{"compound": "Hg3SeTe2", "space_group": "P-4m2", "method": "r²SCAN", "volume [Å³/atom]": 33.5}
{"compound": "CaGeO3 perovskite", "space_group": "Pnma", "method": "SevenNet-l3i5 (machine-learned potential)", "volume [Å³/atom]": 10.8, "experimental value": "volume 10.32 Å³/atom (diffraction)"}
{"compound": "MgHgS2", "space_group": "Pmc21, #26", "method": "GGA-PBEsol", "volume [Å³/atom]": 23.9}
{"compound": "SnGeSi4", "space_group": "P3m1, #156", "system": "at 4 GPa", "method": "DFT-LDA", "volume [Å³/atom]": 21.2}
{"compound": "D019 Ti3Sn", "space_group": "P63/mmc, #194", "method": "r2SCAN+rVV10", "volume [Å³/atom]": 17.7}
{"compound": "NbMo", "space_group": "Pm-3m, #221", "method": "PET-OMAD-S (machine-learned potential)", "volume [Å³/atom]": 16.3}
{"compound": "NaIn3", "space_group": "I4/mmm, #139", "method": "GGA-PBEsol", "volume [Å³/atom]": 24.8}
{"compound": "Hg2PbGeP4", "space_group": "I-4", "method": "LAK", "volume [Å³/atom]": 26.0}